Simulation summary

| Crystal | Symmetry | System | experimental value | Functional | Remark | Result |
|---|---|---|---|---|---|---|
| Pt7Cu | Fm-3m | Mg substituting for Cu, 1 in 4 | - | MS1 | doubtful: it includes the strain energy of another functional's geometry | substitutional energy -2.24 eV |
| Zn₄La | Cmcm | - | a = 6.34, b = 10.312, c = 6.122 Å (296 K, diffraction, on the paper's own axes) | r2SCAN | - | cell parameter a 6.287 angstrom; unit cell dimension b 10.20 angstrom; unit-cell parameter c 6.035 angstrom; crystallographic density Dx 6.874 g/cm^3; average nearest-neighbour interatomic distance 2.657 angstrom; average distance from Zn to its 5 nearest neighbors 2.567 angstrom |
| NiAu3 | P4/mmm | (110) surface, 10.2 Å film | - | HSE03 | - | DOS near EF (about ±0.2 eV) 0.351 states/eV per atom |
| Ga₂CuZr₆ | P6̄2m | - | - | r2SCAN | - | atomic volume 20.2 Å3/atom |
| In₃Te₄ | R3̄m | substitutional Cr impurity at the In site (Cr_In) (site 1 of 2), 1-in-12 replacement | - | vdW-DF-cx | - | DOS near EF (about ±0.4 eV) 0.303 states/eV per atom; spin polarization around the Fermi energy 10.44 %; net magnetic moment of the simulation cell (spin only) 3.732 Bohr magnetons; largest local magnetic moment (spin contribution) 3.696 Bohr magnetons |
| B₅N₄P | Imm2 | - | - | vdW-DF2 | - | calculated largest energy gap near the Fermi level 1.127 eV; calculated E_gap (HOMO-LUMO) 1.127 eV |
| ZnHf₂ | I4/mmm | - | - | r2SCAN | - | DOS near EF (about ±0.4 eV) 0.629 states/eV per atom |
| Zn₂CdS₂Te | P3m1 | neutral Zn-on-Cd antisite defect (Zn_Cd), 24-atom supercell, elemental reference states | - | HSE06 | doubtful: it includes the strain energy of another functional's geometry | formation energy -0.33 eV |
| Cu₃Ag₅ | R3m | - | - | PET-OMat-S (machine-learned potential) | - | lowest optical phonon frequency at Γ (imaginary shown as negative) 29.39 cm-1 |
| In₄NAs₃ | Amm2 | substitutional S impurity at the As site (S_As) (site 1 of 2), 1-in-12 replacement | - | PET-OMat-S (machine-learned potential) | - | substitutional energy -0.91 eV |
| AuLaO₃ | P2₁/m | (100) facet, 15.3 Å slab | - | r²SCAN+rVV10 | - | E_surf 0.85 J m⁻² |
| B3 BeSe | - | substitutional Ag on the Be site, 1 in 27 | - | HSE06 | doubtful | net magnetic moment of the simulation cell (spin only) 1 Bohr magnetons |
| WBaN₃ | C2/m | (010) facet, 7.7 Å slab | - | PBEsol | - | electron affinity 2.01 eV |
| RuCo₃La₂Ge₄ | P4̄m2 | neutral Co vacancy defect (v_Co) (site 2 of 3), 30 atoms per supercell | - | r2SCAN | - | mean radial shift ⟨Δr⟩ of the defect's first neighbours (negative if inward) -0.102 angstrom; greatest distance moved by any host atom 0.118 angstrom |
| Ni₂Ir₅Fe₂ | - | (001) film, thickness ≈ 11 Å, indices referred to the ordered cell, Ru substituted for the outermost Fe | - | vdW-DF-C09 | - | total magnetic moment per atom 0.22 Bohr magnetons per atom |
| Ca2RhPt3Si4 | C222 | Sc substituting for Ca, 1 in 6 | - | PBEsol | - | DOS near EF (about ±0.4 eV) 0.387 states/eV per atom |